## cubic BAs [F-43m]
GW (G₀W₀@PBE) results
theoretical energy gap: 1.83 eV
experiment: band gap = 1.83 eV (zincblende, single crystal, UV-Vis transmission)